Task: estimate the MACE-MPA-0 (machine-learned potential) result for ZrHf4N5 (I4/m).
Answer: elastic stiffness c44 104.9 GPa, Poisson's ratio (Voigt–Reuss–Hill average) 0.299, speed of sound (longitudinal, polycrystalline) 6.008 km s⁻¹, transverse sound velocity vt of the polycrystalline aggregate 3.219 km s⁻¹ and θD from elastic constants 470.6 K

Q: What does PET-OMat-S (machine-learned potential) give for GaBP2 (P-4m2)?
A: The elastic stiffness c44 is 92.36 GPa, the Poisson's ratio (Voigt–Reuss–Hill average) is 0.221, the empirically estimated Vickers hardness is 11.43 GPa, the speed of sound (longitudinal, polycrystalline) is 7.538 km s⁻¹, the transverse sound velocity vt of the polycrystalline aggregate is 4.514 km s⁻¹ and the θD from elastic constants is 591.1 K.

Q: What does GGA-PBEsol give for AuLiGa (F-43m) (at the lattice parameters of AuZnGa)?
A: The elastic stiffness c44 is 4.44 GPa, the Poisson's ratio (Voigt–Reuss–Hill average) is 0.464, the speed of sound (longitudinal, polycrystalline) is 2.875 km s⁻¹, the transverse sound velocity vt of the polycrystalline aggregate is 0.742 km s⁻¹ and the θD from elastic constants is 95.85 K.

Task: estimate the PET-OMat-S (machine-learned potential) result for ordered Ga0.2Sc0.8N (R3m).
Answer: elastic stiffness c44 35.20 GPa

Q: What does MACE-MPA-0 (machine-learned potential) give for ScInGa2O6 (R3) (R3 order with 50% unlike pairs)?
A: The elastic stiffness c44 is 65.75 GPa, the highest Γ-point phonon frequency of the simulation cell is 650.1 1/cm, the relative energy vs. the R3 ordering with 54% heteroatomic pairs is -2.190 meV per atom, the Poisson's ratio (Voigt–Reuss–Hill average) is 0.327, the speed of sound (longitudinal, polycrystalline) is 6.809 km s⁻¹ and the transverse sound velocity vt of the polycrystalline aggregate is 3.452 km s⁻¹.

Task: estimate the MACE-MPA-0 (machine-learned potential) result for NaGa2 (I4/mmm) (remark: doubtful: it relaxed to a cell whose proportions differ from the given one's by over 8%).
Answer: elastic stiffness c44 14.62 GPa, Poisson's ratio (Voigt–Reuss–Hill average) 0.339, speed of sound (longitudinal, polycrystalline) 3.026 km s⁻¹, transverse sound velocity vt of the polycrystalline aggregate 1.495 km s⁻¹ and θD from elastic constants 181.2 K

Task: estimate the SevenNet-0 (machine-learned potential) result for Sc4LiPb (P-6m2).
Answer: elastic stiffness c44 7.52 GPa

Task: estimate the PET-OMat-S (machine-learned potential) result for NiZn (P4/mmm) (at the lattice parameters of PdZn).
Answer: elastic stiffness c44 48.80 GPa, Poisson's ratio (Voigt–Reuss–Hill average) 0.245, speed of sound (longitudinal, polycrystalline) 3.429 km s⁻¹, transverse sound velocity vt of the polycrystalline aggregate 1.993 km s⁻¹ and θD from elastic constants 270.3 K

Experimentally, Rh (Fm-3m) has a C44 of 184 GPa (fcc, 300 K).
Task: estimate the AM05 result for Rh (Fm-3m).
Answer: elastic stiffness c44 218.7 GPa

Q: What does PBE+D3(BJ) give for InGaSb2 (P3m1) (remark: doubtful)?
A: The elastic stiffness c44 is 18.76 GPa, the Poisson's ratio (Voigt–Reuss–Hill average) is 0.277, the empirically estimated Vickers hardness is 3.506 GPa, the speed of sound (longitudinal, polycrystalline) is 3.702 km s⁻¹, the transverse sound velocity vt of the polycrystalline aggregate is 2.055 km s⁻¹ and the θD from elastic constants is 213.9 K.

Q: What does MACE-MPA-0 (machine-learned potential) give for Fe2Co4InSi (R-3m)?
A: The elastic stiffness c44 is 73.87 GPa, the Poisson's ratio (Voigt–Reuss–Hill average) is 0.316, the speed of sound (longitudinal, polycrystalline) is 5.977 km s⁻¹, the transverse sound velocity vt of the polycrystalline aggregate is 3.100 km s⁻¹ and the θD from elastic constants is 448.9 K.

Q: What does SevenNet-0 (machine-learned potential) give for Mn3Ir2Al3 (P-6m2)?
A: The elastic stiffness c44 is 31.70 GPa.

Task: estimate the r2SCAN meta-GGA result for InC (Fm-3m).
Answer: elastic stiffness c44 59.07 GPa, Poisson's ratio (Voigt–Reuss–Hill average) 0.304, speed of sound (longitudinal, polycrystalline) 5.457 km s⁻¹, transverse sound velocity vt of the polycrystalline aggregate 2.897 km s⁻¹ and θD from elastic constants 402.0 K

Task: estimate the PET-OMat-S (machine-learned potential) result for TaRuRhAl (P4mm).
Answer: elastic stiffness c44 90.02 GPa, Poisson's ratio (Voigt–Reuss–Hill average) 0.347, speed of sound (longitudinal, polycrystalline) 5.146 km s⁻¹, transverse sound velocity vt of the polycrystalline aggregate 2.492 km s⁻¹ and θD from elastic constants 339.3 K

Q: What does SevenNet-0 (machine-learned potential) give for CuGaSn2O6 (R3)?
A: The elastic stiffness c44 is 35.55 GPa, the Poisson's ratio (Voigt–Reuss–Hill average) is 0.347, the speed of sound (longitudinal, polycrystalline) is 5.636 km s⁻¹, the transverse sound velocity vt of the polycrystalline aggregate is 2.730 km s⁻¹ and the θD from elastic constants is 401.0 K.

Task: estimate the PET-MAD-S 1.6 (machine-learned potential) result for ordered InP0.5Sb0.5 (P4/mmm).
Answer: elastic stiffness c44 26.61 GPa, Poisson's ratio (Voigt–Reuss–Hill average) 0.272, speed of sound (longitudinal, polycrystalline) 4.158 km s⁻¹, transverse sound velocity vt of the polycrystalline aggregate 2.326 km s⁻¹ and θD from elastic constants 265.0 K

Measurements on Au (Fm-3m) find a C44 of 42 GPa (cubic, single crystal, 296.5 K), a Poisson's ratio of 0.43, a longitudinal speed of sound of 3240 m/s (293 K, hard-drawn), a transverse speed of sound of 1.176 km/s (298 K, quasi-isotropic) and a Debye temperature of 165 K (compiled low-temperature limit).
Q: What does GGA-PBE give for Au (Fm-3m)?
A: The elastic stiffness c44 is 30.55 GPa, the Poisson's ratio (Voigt–Reuss–Hill average) is 0.432, the speed of sound (longitudinal, polycrystalline) is 3.091 km s⁻¹, the transverse sound velocity vt of the polycrystalline aggregate is 1.070 km s⁻¹ and the θD from elastic constants is 138.6 K.

Q: What does MACE-MPA-0 (machine-learned potential) give for Li5MoNAs2 (P4/mmm)?
A: The elastic stiffness c44 is 36.02 GPa.

Task: estimate the DFT-LDA result for ordered InTe0.5Se0.5 (R3m) (remark: doubtful).
Answer: elastic stiffness c44 9.98 GPa and Poisson's ratio (Voigt–Reuss–Hill average) 0.280

Task: estimate the SevenNet-0 (machine-learned potential) result for Ru2CoNi (P-6m2).
Answer: elastic stiffness c44 53.93 GPa, Poisson's ratio (Voigt–Reuss–Hill average) 0.391, speed of sound (longitudinal, polycrystalline) 5.373 km s⁻¹, transverse sound velocity vt of the polycrystalline aggregate 2.275 km s⁻¹ and θD from elastic constants 330.1 K

Q: What does PET-OMat-S (machine-learned potential) give for CaY2Ge2 (P4/mbm)?
A: The elastic stiffness c44 is 46.25 GPa, the Poisson's ratio (Voigt–Reuss–Hill average) is 0.248, the speed of sound (longitudinal, polycrystalline) is 4.801 km s⁻¹, the transverse sound velocity vt of the polycrystalline aggregate is 2.779 km s⁻¹ and the θD from elastic constants is 314.3 K.

Task: estimate the SevenNet-l3i5 (machine-learned potential) result for ordered CuGa0.5Al0.5O2 (P-3m1).
Answer: elastic stiffness c44 32.46 GPa, Poisson's ratio (Voigt–Reuss–Hill average) 0.327, speed of sound (longitudinal, polycrystalline) 6.707 km s⁻¹, transverse sound velocity vt of the polycrystalline aggregate 3.399 km s⁻¹ and θD from elastic constants 513.6 K

In the lab, SrAgAs (P63/mmc) shows a Debye temperature of 220 K (single crystal, calorimetric, low-temperature Cp/T fit with T^3 and T^5 terms).
Task: estimate the PBE+D3(BJ) result for SrAgAs (P6_3/mmc).
Answer: elastic stiffness c44 31.03 GPa, Poisson's ratio (Voigt–Reuss–Hill average) 0.233, speed of sound (longitudinal, polycrystalline) 4.075 km s⁻¹, transverse sound velocity vt of the polycrystalline aggregate 2.405 km s⁻¹ and θD from elastic constants 273.4 K

Task: estimate the SevenNet-0 (machine-learned potential) result for Pd2Co3 (I4/mmm).
Answer: elastic stiffness c44 108.8 GPa